DFT results

| formula | space group | case | functional | remark | result | experiment |
|---|---|---|---|---|---|---|
| As | P21/c | - | rVV10 | - | volume per atom 24.7 Å³ per atom | As (R-3m): volume 21.30 Å³/atom (4 K, diffraction) |
| MgH6Cu3O6Cl2 | P-3m1 | neutral Li interstitial, 36-atom cell | r2SCAN meta-GGA | - | calculated max. energy gap near EF 1.582 eV; calculated highest occupied to lowest unoccupied eigenvalue gap 0.000 eV | - |
| stibnite Sb2S3 | - | - | B3PW91 | - | calculated max. energy gap near EF 2.144 eV; calculated highest occupied to lowest unoccupied eigenvalue gap 2.144 eV | band gap 1.7 eV (orthorhombic stibnite, single crystal, optical absorption) |
| Ba2CaAu | P4/mmm | Zn substituting for Au, 1 in 8 | HSE06 hybrid DFT | - | density of states within about 0.4 eV of the Fermi energy 0.876 states/eV per atom | - |
| In6Ga2TeSe7 | - | neutral Ga-on-Se antisite (Ga_Se) (site 4 of 7) in a sheet, supercell size: 32 atoms | AM05 | doubtful | electron work function 4.71 eV | - |
| WV2O6 | P42/mnm | (001) surface, 4.3 Å film | DFT (PBEsol) | - | density of states within about 0.2 eV of the Fermi energy 0.392 states/eV per atom; near-EF spin polarization 48.86 %; largest on-site spin moment 1.315 Bohr magnetons | - |
| Au3Cu | Pm-3m | - | AM05 | - | density of states within about 0.4 eV of the Fermi energy 0.300 states/eV per atom | - |
| Sr6Rh2Ag | P-31m | - | DFT (PBEsol) | - | volume per atom 37.1 Å³ per atom | - |